Computed values

With PET-OMAD-S (machine-learned potential), we obtain for cubic CaTiO3 (Pm-3m) (at 6 GPa) a volume of 11 Å³/atom. Experiment gives CaTiO3 (Pnma) at ambient pressure a volume of 11.18 Å³/atom (298 K, diffraction). With DFT-PBEsol, we obtain for NaLaTi₂O₆ (I-42m, tetragonal) (+1.2% equibiaxial strain in (001)) (remark: without LO-TO splitting) a top optical phonon of 810 cm-1. Calculations on FeCuBC (Amm2, orthorhombic) with PET-OMat-S (machine-learned potential) (remark: not the ground state) yield an energy of formation of 0.4 eV/atom. With SevenNet-0 (machine-learned potential), we obtain for Ni₂Ga₂N (P4/mmm, tetragonal) a volume of 12 Å³/atom. Calculations on TiTaAl₄ (Amm2, orthorhombic) with DFT (r2SCAN) yield an energy of formation of -0.4 eV/atom. With DFT (r2SCAN), we obtain for ScNbO₄ (Cmc2₁, orthorhombic) (remark: doubtful) a mean electron mass of 1.52 m_e. Calculations on tetragonal GeO₂ with PBE+D3 yield a volume of 10 Å³/atom. In experiments on it, the volume is 9.22 Å³/atom (diffraction). Calculations on TiVO₄ (P-42₁m, tetragonal) ((001) biaxial strain, ε∥ = +1.5%, ε⊥ = 0) with DFT-PBEsol yield a density of states within about 0.4 eV of the Fermi level of 0.401 states/eV per atom, a spin polarisation near the Fermi level of 81.84 %, a largest spin moment on one atom of 0.930 μB and a mean in-plane stress, positive in tension of 6.917 GPa. Calculations on SnSi4C5 (I-4) with DFT-PBEsol yield a lowest optical phonon at the zone centre (negative if imaginary) of 224.1 cm⁻¹, a mean electronic relative permittivity of 7.791, a long-wavelength refractive index (mean over directions) of 2.791 and a birefringence (extraordinary less ordinary index) of 0.014. With DFT (LDA), we obtain for ordered AlTe₀.₅Se₀.₅ (R3m, rhombohedral) (remark: without LO-TO splitting) a top optical phonon of 442 cm-1. Calculations on ordered Ge₀.₇₅Si₀.₂₅O₂ (P2, monoclinic) (uniaxial ε_[100] = +4.5%, ε⊥ = 0) with DFT-PBE yield a static permittivity of 17. With GW (G₀W₀@PBE), we obtain for CsLiSnN₂ (P-4m2, tetragonal) ((001) biaxial strain, ε∥ = +1%, ε⊥ = 0) a theoretical band gap of 1.0 eV. With DFT-PBE, we obtain for CaSrTi₂O₆ (Amm2, orthorhombic) (-1% equibiaxial strain in (001)) a mean electron mass of 0.64 m_e. Calculations on TiSiN (I-4m2, tetragonal) with rSCAN yield a density of states within about 0.2 eV of the Fermi level of 0.700 states/eV per atom. Calculations on ordered CdS₀.₆Se₀.₄ (I-4m2, tetragonal) with DFT-PBEsol yield a mean electron mass of 0.08 m_e. Calculations on theta-Al₂O₃ (-3% equibiaxial strain in (001)) with DFT-PBEsol yield a longest distance from Al to its first shell of neighbours of 1.947 Å and a strain normal to the (001) plane of 2.051 %.